According to r2SCAN+D3(BJ), monoclinic C<sub>6</sub>H<sub>4</sub>BCl<sub>3</sub>N<sub>2</sub>S in C2/m (remark: doubtful) has an electron band mass of 4.80 m0.
At the HSE level, monoclinic indium niobate (+2% biaxial strain in the (001) plane) shows a unit-cell parameter a of 4.944 angstrom, a length of lattice vector b of 5.906 angstrom, a unit-cell edge length c of 5.051 angstrom, a volumetric mass density of 6.120 g/cm3, a mean distance to the closest neighbouring atom of 1.951 angstrom and a shortest O nearest-neighbour distance of 1.881 angstrom. Measurements on InNbO4 (P2/c) find a = 4.836, b = 5.771, c = 5.144 Å (powder X-ray diffraction, on the paper's own axes).
At the r²SCAN level, Rh3Co4Ag in Pmm2 shows an average volume per atom of 13.0 Å³/atom.
At the PET-MAD-S 1.6 (machine-learned potential) level, rhombohedral AuSn in R-3m shows a bulk modulus K of 66 GPa.
At the MS-B86bl level, tetragonal Mn<sub>2</sub>CuGa in P4/mmm shows a density of states within about 0.2 eV of the Fermi energy of 0.730 states/eV per atom, an avg. Fermi velocity v<sub>F</sub> of 3.045 10⁵ m/s, a DOS spin polarization near E<sub>F</sub> of -55.75 % and a largest atomic spin magnetic moment of 3.018 Bohr magnetons.
According to GGA-PBEsol, orthorhombic K<sub>2</sub>SnAs<sub>2</sub> in Ibam has a formation energy of -0.39 eV per atom.
According to r²SCAN, AgTlMnTe2 in F222 has an average volume per atom of 29.2 Å³/atom.
At the r²SCAN level, orthorhombic LaY<sub>3</sub>As<sub>4</sub> in Cmmm shows a unit-cell parameter a of 8.375 angstrom, a length of lattice vector b of 11.84 angstrom, a unit-cell edge length c of 4.189 angstrom, a volumetric mass density of 5.639 g/cm3 and a mean distance to the closest neighbouring atom of 2.935 angstrom.